With DFT (PBE), we obtain for wolframite-type scandium orthotantalate (P2/c) an average volume per atom of 11.9 Å3/atom. With DFT (PBEsol), we obtain for InGaSeTe (Cm) an average volume per atom of 24.5 Å3/atom. With PET-OMAD-S (machine-learned potential), we obtain for KNaO (F-43m) (under 15 GPa pressure) an average volume per atom of 14.2 Å3/atom. Calculations on MgZnO2 (C2) (uniaxial [010] strain of -0.75%) with DFT (PBEsol) yield an average volume per atom of 11.8 Å3/atom. Calculations on NiAs-type molybdenum mononitride (uniaxial [0001] strain of +1.5%) with DFT-LDA yield an average volume per atom of 9.8 Å3/atom. Experiment gives unstrained MoN (P63mc) a volume of 10.01 Å³/atom (diffraction). With DFT (PBEsol), we obtain for Al2B2N3As (Cm) an average volume per atom of 11.7 Å3/atom. Calculations on AgCu2Sb (F-43m) (under 2 GPa pressure) with SCAN yield an average volume per atom of 16.1 Å3/atom. With GFN1-xTB (tight binding), we obtain for In5P3As2 (Cm) an average volume per atom of 27.1 Å3/atom. With PET-OMat-S (machine-learned potential), we obtain for calcite-type AlBO3 (R-3c) (-3% biaxial strain in the (0001) plane) an average volume per atom of 7.8 Å3/atom. In the lab, unstrained AlBO3 (R-3c) shows a volume of 7.91 Å³/atom (diffraction). With PET-OMat-S (machine-learned potential), we obtain for MoRe (P3m1) (under 16 GPa pressure) an average volume per atom of 14.8 Å3/atom. With rev-vdW-DF2, we obtain for SiAs2CSe5 (P3m1) an average volume per atom of 20.1 Å3/atom. With rev-vdW-DF2, we obtain for TiNbAlC (P-6m2) an average volume per atom of 14.1 Å3/atom. Calculations on elpasolite Cs2NaYBr6 with DFT (PBEsol) yield an average volume per atom of 35.4 Å3/atom. As measured, it has a volume of 36.12 Å³/atom (diffraction). With DFT (PBEsol), we obtain for PtCoNi2Si4 (Pm) (uniaxial [010] strain of -1.6%) an average volume per atom of 12.5 Å3/atom. Calculations on TiPt4Al (F-43m) with DFT (r2SCAN) yield an average volume per atom of 16.5 Å3/atom. Calculations on RuNiGeSi (Pm) with MACE-MPA-0 (machine-learned potential) yield an average volume per atom of 13.7 Å3/atom. With PET-MAD-S 1.6 (machine-learned potential), we obtain for K2CdZnAs2 (P-6m2) an average volume per atom of 28.1 Å3/atom. With revPBE, we obtain for CdZnS2 (P3m1) an average volume per atom of 24.1 Å3/atom. Calculations on lanthanum yttriate (LaYO3) (P3m1) with MACE-MPA-0 (machine-learned potential) yield an average volume per atom of 15.3 Å3/atom. With LAK, we obtain for ZnBi2O6 (P42/mnm) ((001) in-plane biaxial strain of +2%) an average volume per atom of 13.5 Å3/atom. Calculations on Li2NbTaO6 (R3) with DFT (PBE) yield an average volume per atom of 11.5 Å3/atom. Calculations on VWO5 (I4mm) (under 9 GPa pressure) with r²SCAN+SOC yield an average volume per atom of 15.5 Å3/atom. With DFT (PBE), we obtain for Ni (Fm-3m) (+2.4% biaxial strain in the (111) plane) an average volume per atom of 11.2 Å3/atom. As measured, unstrained Ni (Fm-3m) has a volume of 10.94 Å³/atom (293 K, diffraction). Calculations on KLaSnTiO6 (F-43m) with DFT (PBEsol) yield an average volume per atom of 12.5 Å3/atom.